Calculated properties

TlAlPAs in R3m, Sn substituting for Tl (next to 1 As and 3 P), 1 in 8 | DFT (PBE) | lattice constant a: 4.179 Å | lattice constant c: 41.30 Å | mean distance from the doped site to its 4 nearest neighbours: 2.602 Å | change in volume per atom: 0.511 %
Mg2PtSi in P63/mmc, No. 194 | DFT-LDA | lattice constant a: 4.245 Å | lattice constant c: 8.397 Å [experimental value: a = 4.254, c = 8.542 Å (diffraction)]
wolframite-type ZnWO4 | B3LYP | calculated widest gap near the Fermi level: 4.593 eV | calculated gap between filled and empty levels: 4.593 eV
ordered CdSe0.25Te0.75 in R3m, No. 160, (11-20) face, 9.2 Å thick film | DFT (PBE) | surface energy: 0.19 J/m²
PbTiCl6 in R3, No. 146, free-standing 2D crystal, number of layers: 1 | HSE03 | calculated band gap: 2.88 eV
CuO in P42/mmc, (101) surface, 12.6 Å film | DFT (PBEsol) | work function: 5.44 eV [experimental value: CuO (C2/c): work function = 5.34 eV (photoemission)]
InGa2Sb3 in I-4m2, No. 119 | r2SCAN meta-GGA | lattice constant a: 4.436 Å | lattice constant c: 18.86 Å | density: 5.543 g/cm³ | mean distance to the nearest neighbour: 2.697 Å | shortest distance between two atoms: 2.675 Å
PtSiSe2TeS in Cm, No. 8, free-standing 2D crystal, 2L | rev-vdW-DF2 | calculated band gap: 0.43 eV
HfCoSi in F-43m, No. 216 | PET-OMat-S (machine-learned potential) | energy of formation: -0.58 eV per atom
Ba4In2S5Te2 in P4/mbm, No. 127, (100) face, 4.2 Å thick film | PBE0@PBE | calculated band gap: 3.24 eV
HfVO4 in Cmmm, No. 65, (010) face, 6.6 Å thick film | r2SCAN meta-GGA | surface energy: 0.75 J/m²
RhSi in P21/c, No. 14, (010) face, 6.9 Å thick film | RPBE (remark: doubtful: it includes the strain energy of another functional's geometry) | surface energy: 1.59 J/m²
RbAuS in Cmcm, No. 63, (100) face, 13.2 Å thick film | PBEsol+D3(BJ) | surface energy: 0.51 J/m²
LaSbTe in P4/nmm, No. 129, (100) face, 10.9 Å thick film | DFT-LDA | density of states within about 0.2 eV of the Fermi level: 0.440 states/eV per atom
BaSnS2, (010) thin film, thickness ≈ 12 Å, Pb substituted for the outermost Ba | DFT (PBEsol) | ionization potential: 4.96 eV
ordered Sn0.75Ge0.25Se in Pm-3m, No. 221 | rev-vdW-DF2 | volume: 26.1 Å³ per atom
PdSe2 in Pa-3, No. 205, (100) face, 6.2 Å thick film | DFT (PBE) (remark: doubtful: it includes the strain energy of another functional's geometry) | surface energy: 0.11 J/m²
BaFe2P2O8 in P-1, No. 2, (100) face, 12.1 Å thick film | r2SCAN meta-GGA | ionization potential: 4.44 eV
EuMg2Bi2 in P-3m1, No. 164, (0001) face, 15.3 Å thick film | r²SCAN+D4 | net moment: 1.40 μB per atom
CSi3 in P-4m2, No. 115 | DFT (PBE) | density of states within about 0.4 eV of the Fermi level: 0.146 states/eV per atom
Fe4Co in I4/mmm, No. 139, (001) face, 14.1 Å thick film | MACE-MPA-0 (machine-learned potential) | surface energy: 2.69 J/m²
Ti3HfCN3 in R3m, under +4.5% of biaxial strain in the (0001) plane | DFT (PBEsol) | lattice constant a: 3.188 Å | lattice constant c: 28.92 Å
α-TiNBr, S at the Br position, S doping level: 25% | PBE+D3(BJ) (remark: doubtful: the moment doesn't fit the electron count, so bands are partly filled on this k-mesh) | net spin moment of the cell: 0.520 μB | largest spin moment on one atom: 0.214 μB
ordered Al0.2Sc0.8N in I4/m, No. 87, (100) face, 6.9 Å thick film | DFT (PBEsol) | surface energy: 1.72 J/m²
O3-type NaCrS2 in R-3m, No. 166 | r2SCAN meta-GGA | calculated widest gap near the Fermi level: 1.771 eV | calculated gap between filled and empty levels: 1.771 eV
body-centered tetragonal In | DFT (PBE) | density of states within about 0.2 eV of the Fermi level: 0.463 states/eV per atom | mean Fermi velocity: 14.38 10⁵ m/s
CuSe2 in Pnnm, No. 58, (100) face, 5.0 Å thick film | DFT-LDA | density of states within about 0.2 eV of the Fermi level: 0.573 states/eV per atom
IrCu5 in C2/m, No. 12, (100) face, 12.5 Å thick film | r2SCAN meta-GGA | density of states within about 0.2 eV of the Fermi level: 0.531 states/eV per atom
Cs2InBiBr5Cl in I4mm, No. 107 | DFT (PBE) | density: 4.051 g/cm³ | mean distance to the nearest neighbour: 3.114 Å | lattice constant a: 8.471 Å | lattice constant c: 11.71 Å | mean distance from Cl to its 2 nearest neighbours: 2.853 Å | mean distance from Br to its 2 nearest neighbours: 2.997 Å
Ta2NbN3 in P3, No. 143 | r2SCAN meta-GGA | density of states within about 0.4 eV of the Fermi level: 0.103 states/eV per atom
Ag2AlInCl8 in P-1 | DFT-LDA | mean electron mass: 0.52 electron masses
Nb2SC MAX phase in P63/mmc, P substituting for C, 1 in 8 | DFT (PBE) (remark: doubtful: it includes the strain energy of another functional's geometry) | substitution energy: 0.63 eV